When β-lithium aluminide (+2% (001) biaxial strain) is calculated with PBE, the density of states within about 0.2 eV of the Fermi level is 0.170 states/eV per atom, the mean Fermi velocity is 6.059 10⁵ m/s, the Drude plasma energy (mean over directions) is 3.160 eV, the Drude plasma energy (in the basal plane) is 3.412 eV, the Drude plasma energy (along c) is 2.583 eV and the resistivity times mean free path, ρλ (mean over directions) is 35.32 10⁻¹⁶ Ω m².
We ran SCAN on Heusler LuPd₂In and found that its density of states within about 0.2 eV of the Fermi level is 0.427 states/eV per atom and its mean Fermi velocity is 7.921 10⁵ m/s.
When rhombohedral Si₅Sn (space group R32, No. 155) is calculated with vdW-DF-cx, the density of states within about 0.2 eV of the Fermi level is 0.438 states/eV per atom.
When trigonal TaVC (space group P3m1, No. 156) is calculated with PBE, the density of states within about 0.2 eV of the Fermi level is 0.396 states/eV per atom and the mean Fermi velocity is 2.569 10⁵ m/s.
When tetragonal GaAl₂PN₄ (space group I4̄2m, No. 121) is calculated with PBEsol, the density of states within about 0.2 eV of the Fermi level is 0.163 states/eV per atom.
We ran r2SCAN+rVV10 on hexagonal ZrWGe₂ (space group P6̄m2, No. 187) and found that its density of states within about 0.2 eV of the Fermi level is 0.843 states/eV per atom and its mean Fermi velocity is 3.949 10⁵ m/s.
We ran rVV10 on Ba2N (space group R-3m) (+2% biaxial strain in the (0001) plane) and found that its density of states within about 0.2 eV of the Fermi level is 0.633 states/eV per atom and its mean Fermi velocity is 2.768 10⁵ m/s.
When D022 vanadium trialuminide (space group I4/mmm, No. 139) is calculated with PBEsol, the density of states within about 0.2 eV of the Fermi level is 0.207 states/eV per atom, the mean Fermi velocity is 2.167 10⁵ m/s, the shear modulus (Hill average) is 105.4 GPa, the Young's modulus (Hill average) is 247.9 GPa, the elastic constant C11 is 237.5 GPa and the elastic constant C12 is 100.5 GPa.
We ran vdW-DF-cx on tetragonal TaVW₂ (space group P4/mmm, No. 123) and found that its density of states within about 0.2 eV of the Fermi level is 0.751 states/eV per atom and its mean Fermi velocity is 5.915 10⁵ m/s.
When rhombohedral Au₅Sn (space group R32, No. 155) is calculated with PW91, the density of states within about 0.2 eV of the Fermi level is 0.248 states/eV per atom.
When rhombohedral PtSnO₂ (space group R3̄m, No. 166) is calculated with r²SCAN, the density of states within about 0.2 eV of the Fermi level is 0.437 states/eV per atom and the mean Fermi velocity is 4.261 10⁵ m/s.
We ran PBEsol on β-molybdenum diboride (space group R3̄m, No. 166) (+0.5% (0001) biaxial strain) and found that its density of states within about 0.2 eV of the Fermi level is 0.308 states/eV per atom, its Drude plasma energy (mean over directions) is 6.171 eV, its Drude plasma energy (in the basal plane) is 5.480 eV, its Drude plasma energy (along c) is 7.361 eV, its resistivity times mean free path, ρλ (mean over directions) is 8.871 10⁻¹⁶ Ω m² and its resistivity times mean free path, ρλ (in the basal plane) is 10.47 10⁻¹⁶ Ω m².
We ran RPBE on tetragonal TiRuAgAl (space group I4̄m2, No. 119) and found that its density of states within about 0.2 eV of the Fermi level is 0.701 states/eV per atom and its mean Fermi velocity is 3.273 10⁵ m/s.
When hexagonal ZrC₂ (space group P6/mmm, No. 191) (in the unit cell of ZrB₂) is calculated with WC, the density of states within about 0.2 eV of the Fermi level is 0.324 states/eV per atom and the mean Fermi velocity is 7.975 10⁵ m/s.
We ran r²SCAN on tetragonal HfRuPdSi₂ (space group I4̄m2, No. 119) (in the unit cell of HfRuNiSi₂) and found that its density of states within about 0.2 eV of the Fermi level is 0.332 states/eV per atom.
When C15 LaMg₂ (space group Fd3̄m, No. 227) is calculated with r²SCAN, the density of states within about 0.2 eV of the Fermi level is 0.787 states/eV per atom, the shear modulus (Hill average) is 21.52 GPa, the Young's modulus (Hill average) is 54.13 GPa, the elastic constant C11 is 61.23 GPa, the elastic constant C12 is 25.17 GPa and the elastic constant C44 is 24.23 GPa.
When cubic potassium (space group Im3̄m, No. 229) (uniaxial strain ε = +2% along [110]) is calculated with PBE, the density of states within about 0.2 eV of the Fermi level is 0.733 states/eV per atom and the mean Fermi velocity is 8.362 10⁵ m/s.
We ran PBEsol on tetragonal CaCuO₂ (space group P4/mmm, No. 123) (+2% (100) biaxial strain) and found that its density of states within about 0.2 eV of the Fermi level is 0.177 states/eV per atom, its mean Fermi velocity is 6.682 10⁵ m/s, its Drude plasma energy (mean over directions) is 4.295 eV, its resistivity times mean free path, ρλ (mean over directions) is 18.66 10⁻¹⁶ Ω m², its energy relative to the unstrained cell is 6.276 meV/atom and its mean in-plane stress, positive in tension is 4.161 GPa.
We ran PBE on tetragonal LaRuC (space group P4/nmm, No. 129) and found that its density of states within about 0.2 eV of the Fermi level is 0.913 states/eV per atom.
When cubic YCu (space group Pm3̄m, No. 221) is calculated with r²SCAN, the density of states within about 0.2 eV of the Fermi level is 0.554 states/eV per atom and the mean Fermi velocity is 6.268 10⁵ m/s.
We ran PBEsol on AlB2-type HfB2 (space group P6/mmm) (+1.5% shear strain between [1-100] and [11-20]) and found that its density of states within about 0.2 eV of the Fermi level is 0.099 states/eV per atom, its Drude plasma energy (mean over directions) is 4.637 eV, its resistivity times mean free path, ρλ (mean over directions) is 22.41 10⁻¹⁶ Ω m², its energy relative to the unstrained cell is 1.853 meV/atom and its shear stress is 4.118 GPa.
We ran r²SCAN on C15 YRh₂ and found that its density of states within about 0.2 eV of the Fermi level is 0.537 states/eV per atom, its Drude plasma energy (mean over directions) is 3.701 eV and its resistivity times mean free path, ρλ (mean over directions) is 16.54 10⁻¹⁶ Ω m².
When hexagonal Cu₃Sn (space group P6₃/mmc, No. 194) (in the unit cell of Ni₃Sn) is calculated with r²SCAN, the density of states within about 0.2 eV of the Fermi level is 0.230 states/eV per atom.
We ran PBE on Zr3HfN4 (space group Cmmm) (on the lattice of Zr3TiN4) and found that its density of states within about 0.2 eV of the Fermi level is 0.325 states/eV per atom.
When Ag2ZnGe (space group F-43m) (on the lattice of Li2ZnGe) is calculated with PBEsol+D3(BJ), the density of states within about 0.2 eV of the Fermi level is 0.403 states/eV per atom and the mean Fermi velocity is 7.180 10⁵ m/s.
When orthorhombic titanium trialuminide (space group Cmmm, No. 65) (in the unit cell of CuAl₃) is calculated with LDA, the density of states within about 0.2 eV of the Fermi level is 0.524 states/eV per atom and the mean Fermi velocity is 4.696 10⁵ m/s.
When TiRuGe (space group P4/nmm) is calculated with r²SCAN, the density of states within about 0.2 eV of the Fermi level is 0.386 states/eV per atom, the shear modulus (Hill average) is 58.82 GPa, the Young's modulus (Hill average) is 155.6 GPa, the elastic constant C11 is 216.8 GPa, the elastic constant C12 is 98.21 GPa and the elastic constant C13 is 107.1 GPa.
We ran LDA on gallium-I and found that its density of states within about 0.2 eV of the Fermi level is 0.214 states/eV per atom and its mean Fermi velocity is 7.972 10⁵ m/s.
When hexagonal LaIn₂ (space group P6₃/mmc, No. 194) is calculated with PW91, the density of states within about 0.2 eV of the Fermi level is 0.679 states/eV per atom.
When tungsten (biaxially strained by +2% in the (111) plane, cell otherwise fixed) is calculated with PBE, the density of states within about 0.2 eV of the Fermi level is 0.453 states/eV per atom, the mean Fermi velocity is 7.839 10⁵ m/s, the Drude plasma energy (mean over directions) is 7.365 eV, the Drude plasma energy (in the basal plane) is 7.324 eV, the Drude plasma energy (along c) is 7.446 eV and the resistivity times mean free path, ρλ (mean over directions) is 8.685 10⁻¹⁶ Ω m². Experiment gives W (Im-3m) a product of resistivity and mean free path of 10.1 10⁻¹⁶ Ω m² (film, by Fuchs' model, Fuchs-Sondheimer fit of resistivity against thickness). Experiment gives unstrained W (Im-3m) a plasma energy of 6.4 eV and a plasma energy of 6.41 eV (Drude fit by eye to infrared optical constants).
When tetragonal Cu₂PdH₂ (space group I4/mmm, No. 139) is calculated with PBE, the density of states within about 0.2 eV of the Fermi level is 0.229 states/eV per atom.
We ran r²SCAN on rhombohedral diyttrium carbide (space group R3̄m, No. 166) and found that its density of states within about 0.2 eV of the Fermi level is 0.772 states/eV per atom, its mean Fermi velocity is 2.290 10⁵ m/s, its Drude plasma energy (mean over directions) is 2.307 eV, its Drude plasma energy (in the basal plane) is 2.647 eV, its Drude plasma energy (along c) is 1.400 eV and its resistivity times mean free path, ρλ (mean over directions) is 21.57 10⁻¹⁶ Ω m².